DFT results

Within r2SCAN meta-GGA, orthorhombic CdKSnTe4Tl (space group I222) is found to have a bulk modulus of 21 GPa.
Within DFT-LDA, Ag2AuSb4 (space group C2/m) is found to have a bulk modulus of 87 GPa.
When unstrained MgY (Pm-3m) is measured, the bulk modulus is 42 GPa (Voigt average from measured stiffnesses). cubic MgY (space group Pm-3m) (with the lattice vectors of MgLa) was studied in r2SCAN meta-GGA, where its bulk modulus equals 27 GPa.
tetragonal Bi2LaPb (space group P4/mmm) was studied in DFT (PBEsol), where its bulk modulus equals 57 GPa.
Within rev-vdW-DF2, Ca2Ag2STeF2 (space group P4mm) is found to have a bulk modulus of 64 GPa.
Sc4GaC2Pb (space group P-6m2) was studied in PET-OMat-S (machine-learned potential), where its bulk modulus equals 84 GPa.
Experimentally, BFe (Pnma) has a bulk modulus of 248 GPa (powder, X-ray diffraction in a diamond anvil cell to 24 GPa). β-BFe was studied in DFT (PBEsol), where its bulk modulus equals 317 GPa.
In experiments on Sb (R-3m), the bulk modulus is 38.3 GPa (298 K, isothermal). simple cubic Sb was studied in PET-OMAD-S (machine-learned potential), where its bulk modulus equals 62 GPa.
Ta3Pt2Ni (space group P21/m) was studied in r2SCAN meta-GGA, where its bulk modulus equals 238 GPa.
rhombohedral In2O4Sr (space group R-3m) was studied in rev-vdW-DF2, where its bulk modulus equals 102 GPa.
Within SG4, hexagonal AgAlTi (space group P6_3/mmc) is found to have a bulk modulus of 122 GPa.
Within DFT (PBEsol), rhombohedral Li3S3TeV (space group R3m) is found to have a bulk modulus of 11 GPa.
monoclinic C18H10Se2 (space group P2_1/c) was studied in HSE06+D3(BJ), where its bulk modulus equals 12 GPa.
Within DFT (PBEsol), monoclinic Hf2Si2Ti (space group C2/m) is found to have a bulk modulus of 148 GPa.
Within PET-OMAD-S (machine-learned potential), orthorhombic AsLu4Te3 (space group Cmmm) is found to have a bulk modulus of 57 GPa.
Within PET-OMat-S (machine-learned potential), Hf7P3 (space group P63mc) is found to have a bulk modulus of 135 GPa.
Within DFT-LDA, tetragonal Ge2SSe (space group P4/mmm) is found to have a bulk modulus of 73 GPa.
orthorhombic As2Ni5Sn (space group Immm) was studied in DFT (PBEsol), where its bulk modulus equals 169 GPa.
rhombohedral O6SnSrTi2 (space group R3) (with the lattice vectors of SrSnHf2O6) was studied in DFT (PBEsol), where its bulk modulus equals 31 GPa.
Within N12, rhombohedral CdS3TeZn3 (space group R3m) is found to have a bulk modulus of 64 GPa.
Within r2SCAN meta-GGA, monoclinic AsLuO6Sr2 (space group C2/m) is found to have a bulk modulus of 167 GPa.
Within MACE-MPA-0 (machine-learned potential), Mg2Cd3S2Te3 (space group R3m) is found to have a bulk modulus of 39 GPa.
tetragonal Lu3PtRh2 (space group P4/mmm) was studied in DFT (PBEsol), where its bulk modulus equals 137 GPa.
Within DFT (PBEsol), Pt2Al3 (space group P-3m1) is found to have a bulk modulus of 167 GPa.
Within HSE06 hybrid DFT, hexagonal CTaTi2 (space group P6_3/mmc) (remark: doubtful: the cell is unstable against strain in DFT) is found to have a bulk modulus of 184 GPa.
orthorhombic O4ScW (space group Cmmm) was studied in DFT (PBEsol), where its bulk modulus equals 214 GPa.
Within DFT (PBEsol), cubic BaCa3O4 (space group Pm-3m) is found to have a bulk modulus of 99 GPa.
Within DFT (PBEsol), tetragonal AgCaPb2 (space group P4/nmm) is found to have a bulk modulus of 47 GPa.
Within PET-OMat-S (machine-learned potential), orthorhombic Ag2CuNiSn2 (space group Immm) is found to have a bulk modulus of 81 GPa.
monoclinic CaCuMg5Zn (space group C2/c) was studied in MACE-MPA-0 (machine-learned potential), where its bulk modulus equals 35 GPa.
Within PET-MAD-S 1.6 (machine-learned potential), Ta8W (space group I4/mmm) is found to have a bulk modulus of 144 GPa.
Pd5Cu4 (space group I4/mmm) was studied in EAM (force field), where its bulk modulus equals 158 GPa.